{"formula": "TiW3 intermetallic", "sg": "C2/m, #12", "case": "-2% strain applied along the [010] axis", "xc": "PET-OMat-S (machine-learned potential)", "mean atomic volume [Å³ per atom]": 16.0}
{"formula": "FePtPdNi", "sg": "Pmmm", "case": "+1.5% biaxial strain in the (010) plane", "xc": "EAM (force field)", "mean atomic volume [Å³ per atom]": 13.0}
{"formula": "TaNbC (tantalum niobium carbide)", "sg": "P3m1, #156", "case": "(10-10) biaxial strain, ε = +4.5%", "xc": "RPBE", "mean atomic volume [Å³ per atom]": 15.1}
{"formula": "orthorhombic FeSe2", "xc": "PET-MAD-S 1.6 (machine-learned potential)", "mean atomic volume [Å³ per atom]": 16.5, "observed": "volume = 16.48 Å³/atom (50 K, diffraction)"}
{"formula": "SrAg2Si2 (strontium silver silicide)", "sg": "I4/mmm, #139", "case": "at a pressure of 4 GPa", "xc": "MACE-MPA-0 (machine-learned potential)", "mean atomic volume [Å³ per atom]": 19.8, "observed": "SrAg2Si2 (I4/mmm) at ambient pressure: volume = 20.11 Å³/atom (diffraction)"}
{"formula": "ordered SnSe0.5Te0.5", "sg": "R-3m, #166", "xc": "PET-OMat-S (machine-learned potential)", "mean atomic volume [Å³ per atom]": 30.2}
{"formula": "HfTi2V3N6", "sg": "C2/m", "case": "-2% uniaxial strain along [001]", "xc": "DFT (r2SCAN)", "mean atomic volume [Å³ per atom]": 9.4}
{"formula": "Ti2CN", "sg": "R-3m, #166", "case": "(0001) biaxial strain, ε = +3%", "xc": "GFN1-xTB (tight binding)", "mean atomic volume [Å³ per atom]": 9.9}
{"formula": "chalcopyrite LiGaTe2", "sg": "I-42d, #122", "xc": "PBE+D3", "mean atomic volume [Å³ per atom]": 29.4}
{"formula": "B2 TiRh", "sg": "Pm-3m", "xc": "DFT-PBE", "mean atomic volume [Å³ per atom]": 15.0, "observed": "TiRh (P4/mmm): volume = 14.60 Å³/atom (diffraction)"}
{"formula": "Ca2BiTaO6 (calcium bismuth tantalum oxide)", "sg": "I4/m, #87", "xc": "DFT-PBE", "mean atomic volume [Å³ per atom]": 14.5}
{"formula": "FeSb", "sg": "Cmcm", "xc": "DFT-PBEsol", "mean atomic volume [Å³ per atom]": 16.8}
{"formula": "GaTa", "sg": "Cmmm", "case": "+1.5% uniaxial strain along [010]", "xc": "MACE-MPA-0 (machine-learned potential)", "mean atomic volume [Å³ per atom]": 16.8}
{"formula": "InGaS3 (indium gallium sulfide)", "sg": "C2/m, #12", "case": "(100) biaxial strain, ε = -1%", "xc": "DFT-PBE", "mean atomic volume [Å³ per atom]": 22.6}
{"formula": "Ge2BiGaTe5", "sg": "P3m1, #156", "case": "+3% strain applied along the [1-100] axis", "xc": "rev-vdW-DF2", "mean atomic volume [Å³ per atom]": 29.6}
{"formula": "WSeTe", "sg": "P-6m2, #187", "xc": "rev-vdW-DF2", "mean atomic volume [Å³ per atom]": 23.0}